Calculated properties

[GGA-PBEsol] ordered Ba0.5Sr0.5HfO3 in I-42m: computed band gap = 3.94 eV
[PET-OMat-S+D3(BJ) (machine-learned potential)] ordered Zn0.5Cd0.5Bi2O6 in Pm, +1.6% equibiaxial strain in (100): mean atomic volume = 14.4 Å^3/atom
[SevenNet-l3i5+D3(BJ) (machine-learned potential)] monoclinic ZrO2 in P21/c, uniaxially strained by -1% along [010]: mean atomic volume = 12.0 Å^3/atom; vs observed: unstrained ZrO2 (P21/c): volume 11.70 Å³/atom (diffraction)
[GGA-PBE] 2H-CuGaO2 in P63/mmc, +1% biaxial strain in the (0001) plane: mean atomic volume = 11.6 Å^3/atom; vs observed: unstrained CuGaO2 (R-3m): volume 11.32 Å³/atom (diffraction)
[r²SCAN+D3(BJ)-ATM] cubic SrCl2: static εr = 7.1; vs observed: static permittivity 9.19 (298 K)
[DFT-LDA] RbGaO2 in Fd-3m, +2% biaxial strain in the (001) plane, other dimensions held: computed band gap = 2.21 eV
[GGA-PBE] MnAs2FeO6 in R3m: mass per unit volume = 4.510 g/cc, mean nearest-neighbour (NN) spacing = 1.866 Å, unit-cell parameter a = 5.555 Å, c-axis lattice parameter = 14.74 Å, As-site bond length averaged over the 3 nearest neighbours = 1.852 Å
[GGA-PBEsol] MnPtAs in F-43m, spins alternating (111) planes: density of states within about 0.4 eV of the Fermi energy = 0.538 states/eV per atom, maximum spin magnetic moment on a single atom = 3.766 Bohr magnetons, E − EFM (FM-initialized reference) = 147.2 meV per Mn atom
[DFT-LDA] Sn2CGe in R3m: mean atomic volume = 21.8 Å^3/atom
[optB88-vdW] intermetallic CoCu in P3m1: mean atomic volume = 11.3 Å^3/atom
[mBJ] scheelite ReNaO4: computed lowest direct bandgap = 4.822 eV
[GFN1-xTB (tight binding)] lead tin telluride (Pb3SnTe4) in P4/mmm, -1.2% equibiaxial strain in (001): mean atomic volume = 28.2 Å^3/atom